Q: What does PBE+D3(BJ) give for antifluorite Mg2C?
A: The volume is 13.0 Å3/atom.

Q: What does LCBOP (force field) give for diamond (C) (at 3 GPa)?
A: The volume is 5.6 Å3/atom.
As measured, C (Fd-3m) at ambient pressure has a volume of 5.67 Å³/atom (283 K, diffraction).

Task: estimate the r2SCAN meta-GGA result for NiAs-type SnCu [P6_3/mmc, hexagonal] (at 6 GPa).
Answer: volume 17.6 Å3/atom
Experiment gives SnCu (P63/mmc) at ambient pressure a volume of 19.33 Å³/atom (diffraction).

Task: estimate the SevenNet-0 (machine-learned potential) result for MoCo2Al [P4/mmm].
Answer: volume 12.3 Å3/atom

Task: estimate the PET-OMat-S+D3(BJ) (machine-learned potential) result for Ca2PI [R-3m, rhombohedral] (-1.6% biaxial strain in the (11-20) plane).
Answer: volume 27.8 Å3/atom
In the lab, unstrained Ca2PI (R-3m) shows a volume of 29.75 Å³/atom (diffraction).

Task: estimate the GGA-PBEsol result for B2 YMg [Pm-3m, cubic].
Answer: volume 26.5 Å3/atom
In the lab, it shows a volume of 27.37 Å³/atom (diffraction).

Task: estimate the r2SCAN meta-GGA result for NaGe3 [Pm-3m].
Answer: volume 19.1 Å3/atom

Q: What does MACE-MPA-0 (machine-learned potential) give for NbMo intermetallic [P4/mmm, tetragonal] (3 + 3 superlattice)?
A: The volume is 16.9 Å3/atom.